Computed values

[LC-ωPBE] Ga4SnSe7 (space group Pc), based on the r²SCAN-rVV10 crystal structure: calculated band gap = 7.12 eV [experimental value: band gap = 2.55 eV]
[r2SCANh] wolframite-type FeWO4, cell and ions relaxed in r2SCAN+U: calculated band gap = 1.53 eV
[QSGW] Li2In2SiSe6 (space group Cc), based on the r²SCAN-rVV10 crystal structure: calculated band gap = 3.49 eV [experimental value: band gap = 2.54 eV (powder)]
[PBE0] SnP2S6 (space group R3), based on the r²SCAN-rVV10 crystal structure: calculated band gap = 2.85 eV [experimental value: band gap = 2.3 eV (layered rhombohedral R3, single crystal, UV-Vis-NIR transmission)]
[evGW0] hexagonal CdS, based on the r²SCAN-rVV10 crystal structure: calculated band gap = 2.63 eV [experimental value: band gap = 2.42 eV (hexagonal)]
[revPBE] chrysoberyl (BeAl2O4): calculated band gap = 5.99 eV [experimental value: band gap = 9.0 eV (single crystal, 300 K, estimate from VUV reflection and luminescence excitation spectra)]
[r²SCAN] Cu2MgSiS4 (space group Pmn2_1): calculated band gap = 2.22 eV [experimental value: band gap = 3.2 eV (orthorhombic)]
[r2SCANh] NaSb (space group P2_1/c): calculated band gap = 1.10 eV [experimental value: band gap = 0.82 eV]
[HSEsol] cubic BaZrO3: calculated band gap = 4.69 eV [experimental value: band gap = 4.93 eV (powder, diffuse reflectance)]
[G0W0@HSE06] vacancy-ordered double perovskite Rb2TeBr6, based on the r²SCAN-rVV10 crystal structure: calculated band gap = 3.42 eV [experimental value: optical gap = 2.07 eV (powder, UV-visible absorption edge)]
[r2SCANh] Sr(NO3)2 (space group Pa-3): calculated band gap = 5.51 eV
[G0W0@HSE06] Sr2Bi2O5 (space group Pnma), single point on the r2SCAN geometry: calculated band gap = 4.24 eV
[LC-ωPBE] Cu2ZnSiS4 (space group Pmn2_1), single point on the r2SCAN geometry: calculated band gap = 7.62 eV [experimental value: band gap = 2.97 eV (wurtz-stannite, 300 K, indirect)]
[HSE06, corrected for spin-orbit coupling] InSb2S4Cl (space group C2/m): calculated band gap = 2.25 eV [experimental value: band gap = 1.8 eV (UV-vis diffuse reflectance)]
[PBE0] KInSe2 (space group C2/c), based on the r²SCAN-rVV10 crystal structure: calculated band gap = 3.19 eV [experimental value: KInSe2 (C2/c): optical gap = 2.71 eV (at an unstated temperature, from a Tauc plot of absorption, on a film)]
[QSGW] marcasite-type OsSb2, single point on the r2SCAN geometry: calculated band gap = 0.62 eV [experimental value: band gap = 0.21 eV (powder, 298 K, diffuse reflectance)]
[HSEsol] half-Heusler HfNiSn (space group F-43m): calculated band gap = 0.49 eV [experimental value: band gap = 0.49 eV (roughly, above 200 K, from the activation of conduction, on a single crystal)]
[r2SCAN0] defect chalcopyrite ZnGa2S4 (space group I-4): calculated band gap = 4.60 eV
[TASK] cubic EuTiO3, single point on the r2SCAN geometry: calculated band gap = 0.00 eV
[optB88-vdW] monoclinic LaVO4: calculated band gap = 3.46 eV [experimental value: band gap = 3.4 eV (monoclinic monazite, powder, 300 K, diffuse reflectance)]
[HSE] chalcopyrite CuGaSe2 (space group I-42d), single point on the r2SCAN geometry: calculated band gap = 1.31 eV [experimental value: band gap = 1.67 eV (chalcopyrite, direct)]
[HSEsol] baddeleyite-type HfO2: calculated band gap = 5.64 eV [experimental value: band gap = 5.8 eV (monoclinic)]
[HISS] zircon-type NdVO4, single point on the r2SCAN geometry (remark: 4f levels left out): calculated band gap = 5.23 eV [experimental value: optical gap = 3.72 eV (zircon, single crystal, 298 K, direct, from Urbach-edge fit, optical absorption)]
[r2SCANh] ZnB12O14(OH)10 (space group P2_1/c): calculated band gap = 7.52 eV
[HSE] KAg2SbS4 (space group I-42m), based on the r²SCAN-rVV10 crystal structure: calculated band gap = 1.29 eV
[HSEsol] CsErZnTe3 (space group Cmcm) (remark: 4f levels left out): calculated band gap = 2.01 eV [experimental value: band gap = 2.12 eV (approximate value)]
[HSE] AgBiP2Se6 (space group R-3), based on the r²SCAN-rVV10 crystal structure: calculated band gap = 2.04 eV [experimental value: band gap = 1.6 eV (an indirect gap, at 20 K, by optical transmission, on a thin flake)]
[r2SCANh] zero-dimensional perovskite Cs4PbBr6: calculated band gap = 4.86 eV [experimental value: optical gap = 3.6 eV (powder, 295 K, diffuse reflectance)]
[B3LYP] BaMn2P2 (space group I4/mmm): calculated band gap = 1.67 eV
[MS2] defect chalcopyrite HgGa2S4: calculated band gap = 1.99 eV [experimental value: band gap = 2.84 eV (300 K, same data interpreted as direct gap, unpolarized, optical measurements)]
[revPBE] Ba2GdInTe5 (space group Cmc2_1): calculated band gap = 0.82 eV
[B3LYP] Zn2MoO4(SeO3) (space group P2_1), single point on the r2SCAN geometry (remark: it relaxed far from the starting structure): calculated band gap = 5.63 eV